Computed values

formula  symmetry  case  theory  remark  result  expt.
BaSr3O4  Pm-3m  Se substituting for O (next to 2 Ba and 4 Sr), 1 in 16  HSE06  -  theoretical widest band gap in the vicinity of the Fermi level 3.412 eV; theoretical highest occupied to lowest unoccupied eigenvalue gap 3.412 eV  -
cesium copper gold chloride Cs<sub>2</sub>CuAuCl<sub>6</sub>  No. 139  (100) surface, 7.1-Å-thick slab  MACE-MPA-0 (machine-learned potential)  -  surface energy 0.1 J/m^2  -
barium calcium manganese telluride BaCaMnTe<sub>3</sub>  No. 63  Sb<sub>Te</sub> (6-fold site), 1 out of 18  r2SCAN+rVV10  not the ground state  total magnetic moment per cell 29 Bohr magnetons; largest single-site spin moment (m<sub>max</sub>) 4.448 Bohr magnetons  -
Ni4Ag3In3  P-3m1  Pb substituting for In (11-fold site), 1 in 9  HSE06  -  substitutional energy 0.2 eV  -
Ti<sub>2</sub>Nb<sub>4</sub>Co<sub>7</sub> intermetallic  No. 160  Hf<sub>Ti</sub> (15-fold site), 1 out of 8  r2SCAN+rVV10  doubtful: it includes the strain energy of another functional's geometry  substitutional energy 0.1 eV  -
åkermanite-type Sr<sub>2</sub>CuSi<sub>2</sub>O<sub>7</sub>  -  -  r2SCAN  -  cell volume per atom 14 Å^3/atom  -
Mn<sub>4</sub>AuC<sub>2</sub>As  No. 187  -  r2SCAN  -  lattice constant a 2.990 Å; cell parameter along the c axis 12.21 Å  -
LaNi<sub>2</sub>In intermetallic  No. 194  Y<sub>La</sub>, 1 out of 8  PBEsol  -  electronic DOS in a window of about ±0.4 eV centered on the Fermi energy 0.673 states/eV per atom  -
Cs2CuMnCl6  I4/mmm  -  PBEsol  -  formation energy -1.4 eV/atom  -
TaNbVW intermetallic  No. 216  -  PET-OMat-S (machine-learned potential)  -  incompressibility 196 GPa  -
ScTaCr<sub>4</sub> intermetallic  No. 216  Hf<sub>Sc</sub>, 1 out of 4  mBEEF  -  substitutional energy -0.8 eV  -
ordered Hg<sub>0.5</sub>Zn<sub>0.5</sub>Te  No. 31  Bi<sub>Te</sub> (next to 3 Hg and 1 Zn), 1 out of 16  r2SCAN  -  substitutional energy 1.5 eV  -
scandium silver telluride ScAgTe<sub>2</sub>  No. 113  (001) surface, 18.2-Å-thick slab  HISS+SOC  -  theoretical E<sub>gap</sub> 1.5 eV  -
TaCrGa intermetallic  No. 12  -  r2SCAN  -  lattice constant a 8.533 Å; lattice parameter b 5.036 Å; cell parameter along the c axis 4.878 Å  -
palladium bismuth oxide Pd<sub>6</sub>BiO<sub>8</sub>  No. 225  Bi<sub>Pd</sub>[0], simulation box of 30 atoms  MS1  -  electronic DOS in a window of about ±0.4 eV centered on the Fermi energy 0.173 states/eV per atom  -
PtS  P42/m  Si substituting for S, 12.5% Si  DD-r2SCANH  -  theoretical widest band gap in the vicinity of the Fermi level 0.583 eV; theoretical highest occupied to lowest unoccupied eigenvalue gap 0.583 eV  undoped PtS (P42/mmc): optical gap 1.4 eV (at an unstated temperature, by diffuse reflectance)
Sr2IrIn2  C2/m  -  HSE06  -  cell volume per atom 29 Å^3/atom  -
CrRh<sub>7</sub> intermetallic  No. 225  -  PBEsol  -  lattice constant a 7.528 Å  -
ordered ZnS<sub>0.5</sub>Se<sub>0.25</sub>Te<sub>0.25</sub>  No. 156  V<sub>S</sub>[0] (site 1 of 2), simulation box of 32 atoms  PBEsol  -  mean radial displacement of the defect's first coordination shell (positive outward) -0.212 Å; displacement d<sub>max</sub> of the most displaced host atom 0.879 Å  -
ordered Rb<sub>0.2</sub>Na<sub>0.8</sub>I  No. 12  -  PBEsol  -  minimum optical phonon frequency ω<sub>min</sub> at the Γ point (imaginary modes negative) 33.13 cm⁻¹  -
Ba<sub>2</sub>LaAu intermetallic  No. 99  (110) surface, 11.1-Å-thick slab  PBEsol  -  surface energy 0.5 J/m^2  -
Cu<sub>2</sub>AlBS<sub>4</sub>  No. 5  -  PBEsol  -  median optical transition energy 5.621 eV  -
HfPt6Ag  P4/mmm  -  r2SCAN+SOC  -  electronic DOS in a window of about ±0.4 eV centered on the Fermi energy 0.764 states/eV per atom  -
TaCoAl<sub>5</sub> intermetallic  No. 123  V<sub>Ta</sub>[0], simulation box of 28 atoms  HSE06  -  electronic DOS in a window of about ±0.4 eV centered on the Fermi energy 0.283 states/eV per atom  -
MgBi2O6  P42/mnm  Zr substituting for Bi, 1 in 8  SevenNet-l3i5 (machine-learned potential)  -  substitutional energy -6.1 eV  -
VGeO4  I-4  neutral V vacancy, 30-atom cell  HLE16  -  total magnetic moment per cell 0.002 Bohr magnetons; largest single-site spin moment (m<sub>max</sub>) 0.001 Bohr magnetons  -
ordered Ba<sub>0.5</sub>Ca<sub>0.5</sub>F  No. 166  -  r2SCAN+SOC  -  cell volume per atom 26 Å^3/atom  -
ordered Hf<sub>0.2</sub>Zr<sub>0.3</sub>Ti<sub>0.5</sub>Zn  No. 107  -  PET-OMat-S (machine-learned potential)  -  enthalpy of mixing ΔH<sub>mix</sub> from the P4/mmm end members HfZr<sub>4</sub>Zn<sub>5</sub> and HfTi<sub>4</sub>Zn<sub>5</sub> 8.670 meV atom⁻¹  -
rhodium gallium germanide Rh<sub>2</sub>Ga<sub>2</sub>Ge  No. 164  Pb<sub>Ga</sub>, 1 out of 12  PBEsol  -  electronic DOS in a window of about ±0.4 eV centered on the Fermi energy 0.479 states/eV per atom  -
ordered In<sub>0.5</sub>Al<sub>1.5</sub>O<sub>3</sub>  No. 8  -  mBJ  -  CBM effective mass 0.41 m0  -
TiMo  Pmmn  neutral Ti-on-Mo antisite (8-fold site), 32-atom cell  mBEEF  -  electronic DOS in a window of about ±0.4 eV centered on the Fermi energy 1.026 states/eV per atom  -
Ti<sub>3</sub>Rh<sub>2</sub>NiGaAl<sub>2</sub>  No. 38  N<sub>i</sub>[0], vs. pure elements, 27 atoms/cell  HSE06  doubtful: it includes the strain energy of another functional's geometry  energy of formation 0.0 eV  -